DFT results

Calculations on Th2HfZr3Se6S6 (P1) with hybrid DFT (HSE06) yield a calculated least direct gap of 2.08 eV and a calculated band gap with spin-orbit coupling of 1.99 eV.
Calculations on Mn3Al2Si3O12 (Ia-3d) with r²SCAN+U yield a volume of 9.8 Å³/atom. Experimentally, it has a volume of 9.78 Å³/atom (205 K, diffraction).
With r²SCAN+U, we obtain for the copper magnesium nickel oxide CuMg4Ni3O8 (C2/m, #12) an energy of formation of -2.06 eV/atom.
With DFT (r2SCAN), we obtain for the magnesium zinc oxide Mg2ZnO3 (R3m, #160) a bulk modulus of 132 GPa.
With DFT (r2SCAN), we obtain for Ba3Sr13Al8Ru8O48 (R3m) a shear modulus of 113 GPa and a Young's modulus of 281 GPa.
With DFT (r2SCAN), we obtain for Rh4CdZn4 intermetallic (I4mm, #107) a shear modulus of 67 GPa and a Young's modulus of 176 GPa.
Calculations on Al6Ni4Y3Ca3O24 (R-3c, #167) with DFT (r2SCAN) yield a density of 4.47 g/cm³, an energy above competing phases of 64 meV/atom and a cohesive energy of 5.90 eV/atom.
With hybrid DFT (HSE06), we obtain for the sodium neodymium bismuth oxide Na5Nd3Bi2O10 (P-1, #2) (remark: 4f levels left out) a calculated band gap of 3.65 eV.
With r²SCAN+rVV10, we obtain for the bismuth platinum sulfide BiPtS3 (C2/m, #12) a volume of 23.8 Å³/atom.
Calculations on the strontium niobium oxide SrNb2O5 (Amm2, #38) with DFT (r2SCAN) yield a volume of 13.6 Å³/atom.
With r²SCAN+rVV10, we obtain for the yttrium bismuth tin oxide YBiSnO6 (P321, #150) a volume of 13.2 Å³/atom.
With DFT (r2SCAN), we obtain for CaSiO3 (monocalcium silicate) (P21/m, #11) a net moment of 0.00 μB/atom.
Calculations on Cm6NiSbAs (P-6, #174) with DFT (r2SCAN) yield a shear modulus of 31 GPa and a Young's modulus of 79 GPa.
Calculations on the scandium beryllium boride ScBe3B2 (P6/mmm, #191) (NSP calculation) with DFT (r2SCAN) yield a volume of 9.1 Å³/atom.
With DFT (r2SCAN), we obtain for the manganese nickel zinc germanide MnNiZn2Ge2 (P-4m2, #115) a density of 7.38 g/cm³, a cohesive energy of 3.22 eV/atom and a states at Fermi level of 0.265 per eV per atom.
With DFT (r2SCAN), we obtain for the scandium iron germanide Sc3Fe2Ge3 (Cmcm, #63) a bulk modulus of 102 GPa.
Calculations on ScTeI7 (P63/mmc, #194) with r²SCAN+rVV10 yield a largest atomic moment of 0.13 μB, a magnetisation of 0.02 T, a size of the spin polarisation at Fermi level of 49 % and a lead of parallel spins over the best other order of 6 meV per magnetic atom.
With DFT (r2SCAN), we obtain for 6H-TcBaO3 (P63/mmc, #194) a largest altermagnetic splitting of 0.14 eV, a mean altermagnetic splitting of 0.017 eV and a lead of the best altermagnetic order over the best other of 51.4 meV per magnetic atom.
Calculations on P2O2Te (P1, #1) with r²SCAN+rVV10 yield an energy of formation of -1.15 eV/atom.
Calculations on the palladium hafnium oxide PdHfO4 (Cmmm, #65) with DFT (r2SCAN) yield a volume of 11.6 Å³/atom.
With DFT (r2SCAN), we obtain for GeW2O6 (Cmcm, #63) a density of 6.90 g/cm³, an energy above competing phases of 78 meV/atom, a cohesive energy of 6.09 eV/atom and a states at Fermi level of 0.16 per eV per atom.
Calculations on the copper magnesium fluoride Cu3Mg2F8 (P2/m, #10) with DFT (r2SCAN) yield a density of 4.13 g/cm³, an energy above competing phases of 158 meV/atom and a cohesive energy of 4.16 eV/atom.
Calculations on the niobium nickel arsenide NbNi2As3 (P-3m1, #164) with r²SCAN+rVV10 yield a density of 7.98 g/cm³, an energy above competing phases of -3 meV/atom, a cohesive energy of 4.79 eV/atom and a states at Fermi level of 0.37 per eV per atom.
With DFT (r2SCAN), we obtain for MoMnNaO4F (C2/c, #15) a largest altermagnetic splitting of 0.34 eV, a mean altermagnetic splitting of 0.086 eV and a lead of the best altermagnetic order over the best other of 1.8 meV per magnetic atom.
Calculations on the zinc tungsten oxide Zn3WO6 (R-3, #148) with hybrid DFT (HSE06) yield a calculated least direct gap of 4.06 eV and a calculated band gap with spin-orbit coupling of 3.85 eV.
Calculations on BaLa5Ga3 intermetallic (Pmc21, #26) with DFT (r2SCAN) (remark: the magnetic order is undecided) yield a net moment of 0.22 μB/atom.
Calculations on Mn2Si3O8 (P-1, #2) with DFT (r2SCAN) yield a density of 3.11 g/cm³, an energy above competing phases of 53 meV/atom and a cohesive energy of 5.97 eV/atom.
With DFT (r2SCAN), we obtain for MnFe intermetallic (R-3m, #166) a bulk modulus of 119 GPa.
With DFT (r2SCAN), we obtain for the molybdenum silicide Mo4Si (P-4m2, #115) a calculated band gap of 0.00 eV.
Calculations on the zinc indium nitride Zn3InN3 (P42/nmc, #137) with DFT (r2SCAN) yield a volume of 12.8 Å³/atom.
Calculations on the calcium molybdenum oxide Ca3MoO5 (C2/c, #15) with DFT (r2SCAN) yield a largest atomic moment of 0.99 μB, a magnetisation of 0.00 T and a lead of parallel spins over the best other order of -54 meV per magnetic atom.
With DFT (r2SCAN), we obtain for ZrRu2O6 (P42/mnm) an energy of formation of -1.95 eV/atom.